Calculated properties

Crystal & Symmetry & Case & Functional & Remark & Result & experiment \\
\hline
niobium diphosphide & I4/mmm, no. 139 & constrained to the NbAs$_2$ lattice & DFT-PBEsol & - & Debye temperature (elastic) 455.4 K & - \\
AlInNSb & P3m1, no. 156 & - & PET-MAD-S 1.6 (machine-learned potential) & - & G$_{VRH}$ 30.73 GPa; modulus of elasticity (Hill average) 80.61 GPa; elastic stiffness c11 103.7 GPa; elastic stiffness c12 50.88 GPa; elastic stiffness c13 48.32 GPa; elastic stiffness c33 146.3 GPa & - \\
MoReO$_5$ & Cc, no. 9 & -2% isotropic strain within the (100) plane & DFT-PBE & - & N(E) within ~0.4 eV of E$_F$ 0.368 states/eV per atom; E$_{strained}$ − E$_{unstrained}$ 8.775 meV atom⁻¹; average in-plane stress (σ$_{xx}$ + σ$_{yy}$)/2 (tensile > 0) -5.558 GPa & - \\
Mg$_2$Sb$_2$O$_7$ & C2/m, no. 12 & - & DFT-PBEsol & - & atomic volume 14 Å^3/atom & - \\
ordered W$_{0.5}$Mo$_{0.5}$Si$_2$ & P2, no. 3 & -3% isotropic strain within the (001) plane & revPBE & doubtful: it includes the strain energy of another functional's geometry & E$_{strained}$ − E$_{unstrained}$ 60.15 meV atom⁻¹ & - \\
lithium rhenate(VII) & Fd$\bar{3}$m, no. 227 & - & DFT-PBE & - & min. optical phonon freq. at Γ (imag. as negative) 69.89 cm^-1 & - \\
double perovskite RuLa$_2$LiO$_6$ & - & biaxially strained by -2.25% in the (010) plane, cell otherwise fixed & HSE06@PBE & - & net spin moment 0.3 μB/atom & - \\
RbKHgO2 & I4mm & - & PET-OMAD-S+D3(BJ) (machine-learned potential) & - & atomic volume 21 Å^3/atom & - \\
ordered InP$_{0.5}$As$_{0.5}$ & R3m, no. 160 & -2.4% isotropic strain within the (0001) plane & PET-OMAD-S (machine-learned potential) & - & E$_{strained}$ − E$_{unstrained}$ 12.12 meV atom⁻¹; average in-plane stress (σ$_{xx}$ + σ$_{yy}$)/2 (tensile > 0) -3.113 GPa & - \\
Ta$_2$NiCa$_3$O$_9$ & P$\bar{3}$m1, no. 164 & - & DFT-r2SCAN & - & net spin moment 0.1 μB/atom & - \\
ordered GaP$_{0.5}$Sb$_{0.5}$ & P$\bar{4}$m2, no. 115 & +3% isotropic strain within the (001) plane & PBE+D3(BJ) & without LO-TO splitting & highest-frequency Γ mode without LO–TO splitting 313 cm^-1 & - \\
aluminium niobate & Pnc2, no. 30 & -0.75% isotropic strain within the (100) plane & DFT-PBEsol & - & E$_{strained}$ − E$_{unstrained}$ 1.500 meV atom⁻¹; average in-plane stress (σ$_{xx}$ + σ$_{yy}$)/2 (tensile > 0) -3.066 GPa & - \\
lithium niobite & P6$_3$/mmc, no. 194 & - & SevenNet-l3i5 (machine-learned potential) & - & atomic volume 10 Å^3/atom & volume = 9.66 Å³/atom (diffraction) \\
Nb$_3$ZrC$_4$ & R$\bar{3}$m, no. 166 & biaxially strained by +2% in the (0001) plane, cell otherwise fixed & CHGNet 0.3.0 (machine-learned potential) & - & E$_{strained}$ − E$_{unstrained}$ 17.81 meV atom⁻¹; average in-plane stress (σ$_{xx}$ + σ$_{yy}$)/2 (tensile > 0) 11.32 GPa & - \\
Ge$_2$OF$_5$ & C2/m, no. 12 & - & DFT-PBEsol & - & electron band mass 0.57 m_0 & - \\
Pd3P & Pnma & - & DFT (LDA) & - & calculated band gap E$_g$ 0.0 eV & band gap = 0 eV (Fe3C type, oP16, a metal, no gap) \\
ordered SrHf$_{0.5}$Zr$_{0.5}$N$_2$ & C2/m, no. 12 & under uniaxial strain of +4.5% in the [100] direction & DFT-PBEsol & - & first-shell Hf bond distance (max.) 2.258 Å; mean lateral strain ε$_{lat}$ -0.728 % & - \\
AgTa2Sb3 & P-4m2 & - & PET-OMat-S (machine-learned potential) & - & min. optical phonon freq. at Γ (imag. as negative) 76.94 cm^-1 & - \\
TaGaC$_2$ & P6$_3$mc, no. 186 & - & DFT-PBE & - & m$_h$* (harmonic average over directions) 1.001 m_0 & - \\
TiSi2O6 & C2 & -2% biaxial strain in the (001) plane & DFT-HSE06 & - & calculated lowest direct band-gap energy E$_{dir}$ 6.104 eV & - \\
copper(I) gallium oxide & Cmc2$_1$, no. 36 & under uniaxial strain of +0.8% in the [001] direction & DFT (LDA) & doubtful & N(E) within ~0.2 eV of E$_F$ 0.169 states/eV per atom & - \\
ordered Hf$_{0.5}$Ti$_{0.5}$VO$_4$ & Pm, no. 6 & - & DFT-PBEsol & - & unit-cell edge length a 6.023 Å; cell length b 3.782 Å; c-axis lattice parameter 8.921 Å; calculated density 3.728 g/cm3; average distance from each atom to its closest neighbor 1.823 Å; angle between the a and c axes of the conventional cell 90.65 deg & - \\
O3-VNaO$_2$ & - & -1.5% isotropic strain within the (001) plane & DFT-PBEsol & not the ground state & net spin moment 0.5 μB/atom & - \\
A15 Mo3Si & Pm-3n & - & WC & - & N(E) within ~0.2 eV of E$_F$ 0.485 states/eV per atom & - \\